Calculated properties

| Crystal | Space group | System | Functional | Calculated smallest valence-to-conduction band gap at the same k-point [eV] | lab value |
|---|---|---|---|---|---|
| SnSSe | P3m1 | sheet, 1 layer | LDA | 1.320 | - |
| B1 RbCl (001) surface | - | 10.0 Å film | LDA | 4.544 | bulk RbCl (NaCl type, Fm-3m): band gap 8.2 eV |
| BiSbSe3 | R3m | sheet, 3 layers | PBE+D3(BJ) | 0.267 | - |
| GeBiSbTe4 | R3m | freestanding sheet, 1 layer | HSE06@PBE | 0.903 | bulk GeBiSbTe4 (trigonal, R-3m): band gap 0.2 eV |
| WMoS2Te2 | Cm | freestanding sheet, 1 layer | HSE06@PBE | 1.574 | - |
| CdHgSTe (11-20) surface | R3m | 8.7 Å film | HSE06 | 1.699 | - |
| Na2CdCl4 | Pbam | (010) surface, 5.9 Å film | HSE06@PBE | 5.503 | - |
| MoSSe | Pnma | - | HSE06@PBE | 1.767 | - |
| AlSb (110) surface | F-43m | 13.1 Å film | PBEsol | 1.148 | AlSb (F-43m): smallest direct gap 2.22 eV (single crystal, 300 K, p-type, electroreflectance) |
| Cs2PtC2 (11-20) surface | P-3m1 | 8.4 Å film | HSE06@PBE | 1.648 | - |
| AgInS2 (110) surface | Pna21 | 10.6 Å film | r2SCAN+rVV10 | 1.133 | bulk AgInS2 (Pna21): band gap 2.01 eV (10 K, photoluminescence) |
| In2GaAs3 (100) surface | Imm2 | 8.4 Å film | PBEsol | 0.956 | - |